First-principles data

La2B3C [Amm2] by r2SCAN+SOC (remark: doubtful: it includes the strain energy of another functional's geometry) => formation energy 0.17 eV/atom
CrO3 [Ama2] by PBE+D3(BJ) => formation energy -1.64 eV/atom [experimental value: formation enthalpy -578 kJ/mol (298 K)]
AuGa [No. 62] by PET-MAD-S 1.6 (machine-learned potential) => formation energy -0.21 eV/atom
Hf₂ZrTiO₈ [No. 21] by DFT (LDA) (remark: doubtful: it includes the strain energy of another functional's geometry) => formation energy -3.80 eV/atom
Pd₄Ni₂Si₃ [No. 38] by MACE-MPA-0 (machine-learned potential) => formation energy -0.64 eV/atom
InAlGa₂Sb₄ [No. 25] by DFT-PBEsol => formation energy -0.10 eV/atom
Ge₄SSeTe₂ [No. 6], 2D sheet, 1 layer by PET-OMat-S (machine-learned potential) (remark: doubtful: it includes the strain energy of another functional's geometry) => formation energy -0.12 eV/atom
PdTaNbS₆ [No. 8] by rev-vdW-DF2 => formation energy -0.98 eV/atom
HfZr2Ta3N6 [P-62m] by PET-OMAD-S (machine-learned potential) => formation energy -1.63 eV/atom
Hf₃SnSe₃S₅ [No. 8] by PBE+D3(BJ) => formation energy -1.24 eV/atom
Ga2Al3As2Sb3 [Cm] by PET-OMAD-S (machine-learned potential) => formation energy -0.20 eV/atom
Ga₃Al₂As₂P₃ [No. 8] by DFT (LDA) => formation energy -0.43 eV/atom
HfNb₃O₈ [No. 47] by DFT-r2SCAN (remark: doubtful: it includes the strain energy of another functional's geometry) => formation energy -2.91 eV/atom
ScNbSe4 [P2/m], sheet, 1 layer by rVV10 (remark: doubtful: it includes the strain energy of another functional's geometry) => formation energy -0.92 eV/atom
Cs4Pb2SnGeI12 [Pm] by DFT-PBE => formation energy -1.15 eV/atom
alpha-GeTe [R3m] by PW91 => formation energy -0.10 eV/atom [experimental value: formation enthalpy -49.5 kJ/mol, or -0.2565 eV/atom (powder, 298 K)]
Ga₃Bi₃Al₂O₁₂ [No. 146] by DFT-PBEsol => formation energy -1.86 eV/atom
SrPbGe₂O₆ [No. 123] by DFT-PBE (remark: doubtful: it includes the strain energy of another functional's geometry) => formation energy -1.71 eV/atom
Na₄SnO₃ [No. 9] by DFT-PBE (remark: doubtful: it includes the strain energy of another functional's geometry) => formation energy -1.39 eV/atom
K₂NaLiAu₄S₄ [No. 44] by AM05 (remark: doubtful: it includes the strain energy of another functional's geometry) => formation energy -0.60 eV/atom
Al₃GaO₆ [No. 148] by DFT-PBEsol => formation energy -2.85 eV/atom
Pb₄SnSe₄Te [No. 160] by DFT-PBE (remark: doubtful: it includes the strain energy of another functional's geometry) => formation energy -0.51 eV/atom
MgPdPt₂N₃F₃ [No. 6] by DFT-PBEsol (remark: doubtful: it includes the strain energy of another functional's geometry) => formation energy -0.52 eV/atom
Y₂HfGeO₇ [No. 8] by MACE-MPA-0 (machine-learned potential) => formation energy -3.21 eV/atom